Calculated properties

Compound & Space group & System & Theory & Remark & Result & measured \\
\hline
V4AlS8 & F-43m & O substituting for S (3-fold site), 3.12% O & DFT-r2SCAN & - & density of states within about 0.4 eV of the Fermi level 0.308 states/eV per atom; spin polarisation near the Fermi level 89.94 %; net spin moment of the cell 28 μB; largest spin moment on one atom 1.694 μB & - \\
SnGe$_{6}$Si & Cm & - & DFT-r2SCAN & - & density of states within about 0.4 eV of the Fermi level 0.045 states/eV per atom & - \\
AuGdBaSe$_{3}$ & Cmcm & neutral vacancy on the Se sublattice (next to 2 Au, 2 Ba and 2 Gd), 36-atom supercell, referenced to the pure elements & optPBE-vdW & doubtful: it includes the strain energy of another functional's geometry & formation energy 1.2 eV & - \\
Sc$_{6}$SbS$_{4}$ & P2$_{1}$/m & Bi replacing Sb, 1 out of 4 & DFT-r2SCAN & - & lattice constant a 3.776 Å; lattice constant b 18.71 Å; lattice constant c 6.344 Å; mean distance from the doped site to its 8 nearest neighbours 3.081 Å; change in volume per atom 0.439 % & - \\
Ni$_{2}$PtGe$_{4}$ & R$\bar{3}$m & - & PET-OMat-S (machine-learned potential) & without LO-TO splitting & highest zone-center phonon 241 cm⁻¹ & - \\
Sc2NbZn & P4/mmm & Ti substituting for Nb, 1 in 8 & DFT-r2SCAN & doubtful: the average over energy may be far from the value at the Fermi level itself, and can even change the other way & density of states within about 0.4 eV of the Fermi level 0.853 states/eV per atom & - \\
Co2CrS4 & P-42m & - & DFT (LDA) & doubtful & volume 17 Å³ per atom & - \\
Al$_{4}$PAs$_{3}$ & P3m1 & - & DFT-PBEsol & - & volume 22 Å³ per atom & - \\
TaZrC$_{2}$(100) surface & P4/nmm & 4.8 Å thick & r2SCAN+SOC & - & work function 3.6 eV & - \\
CuPt$_{2}$Mo & P4/mmm & Re replacing Mo, 1 out of 8 & OFR2 & - & density of states within about 0.4 eV of the Fermi level 0.585 states/eV per atom & - \\
MnPt4Ni5 & P4/m & - & DFT-PBEsol & - & formation energy -0.1 eV per atom & - \\
Al$_{2}$VCl$_{8}$ & C2/c & neutral vanadium interstitial, 44-atom supercell, referenced to the pure elements & r2SCAN+rVV10 & doubtful: it includes the strain energy of another functional's geometry & formation energy 3.7 eV & - \\
hexagonal perovskite barium nickelate & - & Be replacing Ni, 1 out of 6 & DFT-r2SCAN & - & net spin moment of the cell 2 μB; largest spin moment on one atom 0.584 μB & - \\
BiSnSe$_{3}$ & R$\bar{3}$ & - & PBEsol+D3(BJ) & - & volume 27 Å³ per atom & - \\
AlW$_{5}$ & C2/m & - & revTPSS & - & density of states within about 0.4 eV of the Fermi level 0.540 states/eV per atom & - \\
Pb4CdS5 & I4/m & (001) surface, 11.7 Å film & HISS & - & electron affinity 2.7 eV & - \\
HfBaAs$_{2}$(11$\bar{2}$0) surface & P6$_{3}$/mmc & 6.0 Å thick & PET-OMat-S (machine-learned potential) & - & surface energy 0.7 J/m² & - \\
NaAg2AsO4 & I-42m & (100) surface, 4.9 Å film & DFT-HSE06 & - & calculated smallest direct gap 2.482 eV & - \\
Sn$_{2}$InAl$_{2}$PtSr$_{3}$ & Amm2 & - & MACE-MPA-0 (machine-learned potential) & - & formation energy -0.6 eV per atom & - \\
CoZr$_{5}$Sb$_{3}$ & P6$_{3}$/mcm & Ir replacing Co, 1 out of 4 & DFT-PBEsol & - & density of states within about 0.4 eV of the Fermi level 0.700 states/eV per atom & - \\
antifluorite dicalcium stannide(110) surface & - & 10.6 Å thick & PBEsol+D3(BJ) & doubtful: it includes the strain energy of another functional's geometry & surface energy 0.9 J/m² & - \\
Al$_{3}$Rh$_{2}$Mn(101) surface & P4/mmm & 11.2 Å thick & HSEsol & doubtful & work function 4.0 eV & - \\
W$_{5}$Nb$_{2}$(0001) surface & R$\bar{3}$m & 12.9 Å thick & mBEEF & doubtful: it includes the strain energy of another functional's geometry & surface energy 3.5 J/m² & - \\
ZrCaP$_{2}$(11$\bar{2}$0) surface & R3m & 5.7 Å thick & DFT-PBEsol & - & ionization energy 4.0 eV & - \\
Al$_{2}$Nb$_{2}$Ti$_{3}$C$_{3}$ & R$\bar{3}$m & neutral Nb-on-Al antisite, supercell of 40 atoms & r2SCAN+D3(BJ)-ATM & - & density of states within about 0.4 eV of the Fermi level 0.411 states/eV per atom & - \\
HfZr6C2N5 & Imm2 & O substituting for C (next to 2 Hf and 4 Zr), 1 in 4 & DFT-r2SCAN & - & lattice constant a 3.258 Å; lattice constant b 4.612 Å; lattice constant c 22.79 Å; mean distance from the doped site to its 6 nearest neighbours 2.384 Å; change in volume per atom -0.372 % & - \\
Ag$_{3}$Pt$_{5}$ & C2/m & Li replacing Ag (site 1 of 2), 1 out of 9 & DFT-PBEsol & - & density of states within about 0.4 eV of the Fermi level 0.913 states/eV per atom & - \\
Sc4IrCo2 & R-3m & neutral Co-on-Ir antisite, 28-atom cell, from the pure elements & TM & doubtful: it includes the strain energy of another functional's geometry & formation energy 1.4 eV & - \\
Nb2Te & C2/m & S substituting for Te (site 2 of 2), 1 in 12 & DFT-PBEsol & - & substitution energy -1.1 eV & - \\
Cu$_{4}$Ni$_{4}$Rh(001) surface & I4/mmm & 7.0 Å thick & DFT-r2SCAN & - & density of states within about 0.2 eV of the Fermi level 1.007 states/eV per atom; largest spin moment on one atom 0.755 μB & - \\
PtRh$_{4}$Ti$_{5}$(101) surface & P4/mmm & 8.6 Å thick & DFT-HSE06 & - & density of states within about 0.2 eV of the Fermi level 0.528 states/eV per atom & - \\
SrTeO$_{4}$ (strontium tellurate) & P2/c & - & DFT-HSE06 & - & volume 15 Å³ per atom & SrTeO4 (Pbcn): volume = 15.40 Å³/atom (295 K, diffraction) \\